First-principles data

crystal, symmetry, system, measured, theory, result
InGa3BAs5, R3m, -, -, SCAN, density of states within about 0.2 eV of the Fermi level 0.027 states/eV per atom
rock-salt gallium monotelluride, -, under 2 GPa pressure, GaTe (C2/m) at ambient pressure: volume 29.94 Å³/atom (diffraction), HSE, volume 24.3 Å³ per atom
Cd2Pb3S3Se2, Imm2, on the lattice of Cd2Hg3S3Se2, -, GGA-PBEsol, calculated band gap 0.31 eV
cubic Li2RhGa, F-43m, -1.2% equibiaxial strain in (001), unstrained Li2RhGa (F-43m): volume 13.72 Å³/atom (diffraction), N12, volume 12.8 Å³ per atom
orthorhombic Cu2TiS2Te, Imm2, -, -, GGA-PBEsol, calculated smallest direct gap 0.378 eV
monoclinic POF, P2_1, under uniaxial strain of +2.4% in the [001] direction, -, r2SCAN+D3(BJ), electron effective mass 1.95 electron masses
tetragonal Fe5Pt4Ni, P4/mmm, -, -, PET-OMat-S (machine-learned potential), formation energy -0.19 eV per atom
monoclinic Ti4PdPtNi2Si4, Pm, -, -, r²SCAN, volume 15.5 Å³ per atom